1. GaCaN [P4/nmm], electrons in the conduction band: HSE06 with spin–orbit coupling thermoelectric power (TEP) at 300 K with doping of 1e+18 per cubic centimetre -3 μV/K, thermoelectric power (TEP) at 300 K with doping of 1e+19 per cubic centimetre -3 μV/K, thermoelectric power (TEP) at 300 K with doping of 1e+20 per cubic centimetre -3 μV/K, thermoelectric power (TEP) at 300 K with doping of 1e+21 per cubic centimetre -2 μV/K
2. HfW2O8 [P213]: r²SCAN rms vibrational amplitude of hafnium along a single axis at T = 298 K 0.080 Å, rms vibrational amplitude of tungsten along a single axis at T = 298 K 0.089 Å, rms vibrational amplitude of oxygen along a single axis at T = 298 K 0.143 Å
3. MgCoCrS4 [Imma]: r²SCAN and HSE06 total (electronic + ionic) dielectric constant 9.7
4. Ag7NiF12 [R-3]: r²SCAN+U (remark: without LO-TO splitting) highest-frequency Γ mode without LO–TO splitting 403 cm^-1
5. NdZnPO [R-3m]: HSE clamped-ion dielectric permittivity ε(∞) 7.32, optical index n 2.70, optical anisotropy Δn 0.151, normal-incidence reflectance below the band gap 0.212, α_el 11.5 Å³ per formula unit
6. ZnRu5Ti4 [P4/mmm]: r²SCAN ħΩ_p 4.7 eV, r.m.s. band velocity at the Fermi level 0.53 ×10⁶ m/s, ħω_ln 19 meV, Allen–Dynes root-mean-square phonon frequency ω_2 22 meV, product λ⟨ω²⟩ of electron-phonon coupling strength and mean-square phonon energy 140 meV², median phonon energy weighted by α²F(ω)/ω 19 meV
7. Al2Ta3C [P4132]: r²SCAN energy below which phonons contribute half of the electrical resistivity at 77 K 15 meV
8. SrAs2O6 [P-31m], electrons in the conduction band: r²SCAN with spin–orbit coupling thermoelectric power (TEP) at 600 K with doping of 1e+18 per cubic centimetre -489 μV/K, thermoelectric power (TEP) at 600 K with doping of 1e+19 per cubic centimetre -294 μV/K, thermoelectric power (TEP) at 600 K with doping of 1e+20 per cubic centimetre -122 μV/K
9. AuRu2O3F6 [Cm], Ru 3d5/2 core level: HSE E_B referred to the valence-band maximum (VBM) 280.68 eV
10. VS [P63/mmc], at 600 K: r²SCAN 100 × F_cubic/F_harmonic at classical thermal displacements 23, % of heat-carrying phonon scattering from 4ph processes 13, coherence contribution to lattice thermal conductivity in percent 2
11. Zr2Se3S3 [Pm], temperature: 300 K: r²SCAN+rVV10 lattice contribution to the thermal conductivity 8.0 W/(m K), κ_lat without phonon-isotope scattering 8.1 W/(m K), lattice thermal conductivity κ_L for 100 nm grains 4.6 W/(m K), lattice thermal diffusivity α_L 4.8 mm²/s, C_V/V 1.65 MJ/(m³ K), specific-heat-weighted anharmonic phonon linewidth in percent of frequency 1.1
12. BaWTeO5F2 [P21/c]: HSE clamped-ion dielectric permittivity ε(∞) 3.45, optical index n 1.86, optical anisotropy Δn 0.246, normal-incidence reflectance below the band gap 0.090, α_el 16.4 Å³ per formula unit
13. Pd4TiZrHfAs4 [Pm], electrons in the conduction band: r²SCAN with spin–orbit coupling (remark: The undoped crystal's own electrons and holes change the coefficient by 10 μV/K or more up to 10²⁰ per cm³ at 300 K, up to 10²¹ at 600 K and up to 10²¹ at 900 K, and the second set's often at heavier doping and lower temperature too. Those values, of which some even have their sign reversed, hang on the overlap, and on giving electrons and holes the same relaxation time. r2SCAN can close a real gap. HSE06 gives these bands no gap) thermoelectric power (TEP) at 600 K with doping of 1e+18 per cubic centimetre 14 μV/K, thermoelectric power (TEP) at 600 K with doping of 1e+19 per cubic centimetre 13 μV/K, thermoelectric power (TEP) at 600 K with doping of 1e+20 per cubic centimetre 4 μV/K, thermoelectric power (TEP) at 600 K with doping of 1e+21 per cubic centimetre -47 μV/K
14. ReZnSr2O6 [I4/m]: HSE clamped-ion dielectric permittivity ε(∞) 4.68, optical index n 2.16, optical anisotropy Δn 0.040, normal-incidence reflectance below the band gap 0.135, α_el 16.3 Å³ per formula unit
15. hexagonal FeGe [P6/mmm]: r²SCAN dω/dP of the highest-frequency phonon 6.9 cm-1/GPa, Grüneisen parameter of the highest-frequency mode 2.62, minimum mode Grüneisen parameter for frequencies at or above 50 cm-1 -0.1, bulk modulus (K) 115 GPa; vs experiment: bulk modulus = 135 GPa (hexagonal kagome parent cell, single crystal, high-pressure single-crystal XRD)
16. Sm2Zn(SO4)2(TeO3)2 [P-1]: r²SCAN rms vibrational amplitude of samarium along a single axis at T = 298 K 0.084 Å, rms vibrational amplitude of zinc along a single axis at T = 298 K 0.094 Å, rms vibrational amplitude of tellurium along a single axis at T = 298 K 0.088 Å, rms vibrational amplitude of sulfur along a single axis at T = 298 K 0.089 Å, rms vibrational amplitude of oxygen along a single axis at T = 298 K 0.114 Å
17. CdI2-type SiS2: r²SCAN with spin–orbit coupling Seebeck coefficient along a at zero doping and T = 900 K -373 μV/K, intrinsic S_cc(900 K) 604 μV/K
18. In2GeTe [I-42d]: HSE06 with spin–orbit coupling intrinsic conductivity per unit relaxation time (σ/τ) at T = 300 K 0.00064 ×10¹⁸ per Ω m s, intrinsic conductivity per unit relaxation time (σ/τ) at T = 600 K 0.067 ×10¹⁸ per Ω m s, intrinsic conductivity per unit relaxation time (σ/τ) at T = 900 K 0.38 ×10¹⁸ per Ω m s
19. InVF4 [C2/c]: r²SCAN+U rms displacement of In along the a axis at 298 K 0.160 Å, rms vibrational amplitude of In in the b direction at 298 K 0.138 Å, u_rms of In along c at 298 K 0.199 Å, rms displacement of V along the a axis at 298 K 0.093 Å, rms vibrational amplitude of V in the b direction at 298 K 0.080 Å, u_rms of V along c at 298 K 0.080 Å
20. Mg2Sr2P3 [C2/m], valence-band holes: r²SCAN with spin–orbit coupling (remark: The undoped crystal's own electrons and holes change the coefficient by 10 μV/K or more up to 10¹⁹ per cm³ at 900 K, and the second set's often at heavier doping and lower temperature too. Those values hang on the gap, and on giving electrons and holes the same relaxation time. r2SCAN usually makes a gap too narrow. HSE06 gives these bands a gap of 1.10 eV) thermoelectric power (TEP) at 900 K with doping of 1e+18 per cubic centimetre 166 μV/K, thermoelectric power (TEP) at 900 K with doping of 1e+19 per cubic centimetre 413 μV/K, thermoelectric power (TEP) at 900 K with doping of 1e+20 per cubic centimetre 238 μV/K, thermoelectric power (TEP) at 900 K with doping of 1e+21 per cubic centimetre 48 μV/K
21. EuPSe3 [P21/c], at 600 K: r²SCAN+rVV10 ω at 50% κ_ph accumulation (100 nm grains) 30 cm^-1, ω at 90% κ_ph accumulation (100 nm grains) 75 cm^-1
22. CdHgO2 [C2/m], valence-band holes: r²SCAN with spin–orbit coupling (remark: The undoped crystal's own electrons and holes change the coefficient by 10 μV/K or more up to 10¹⁸ per cm³ at 900 K, and the second set's often at heavier doping and lower temperature too. Those values hang on the gap, and on giving electrons and holes the same relaxation time. r2SCAN usually makes a gap too narrow. HSE06 gives these bands a gap of 1.97 eV) thermoelectric power (TEP) at 300 K with doping of 1e+18 per cubic centimetre 712 μV/K, thermoelectric power (TEP) at 300 K with doping of 1e+19 per cubic centimetre 515 μV/K, thermoelectric power (TEP) at 300 K with doping of 1e+20 per cubic centimetre 321 μV/K, thermoelectric power (TEP) at 300 K with doping of 1e+21 per cubic centimetre 148 μV/K
23. YAsS4 [P-1], temperature: 300 K: r²SCAN+rVV10 cutoff frequency for 50% of the phonon heat transport 35 cm^-1, cutoff frequency for 90% of the phonon heat transport 103 cm^-1
24. CuBa2Si2O7 [P-421m]: r²SCAN atomic volume 15.3 Å^3/atom; vs experiment: volume = 15.19 Å³/atom (diffraction)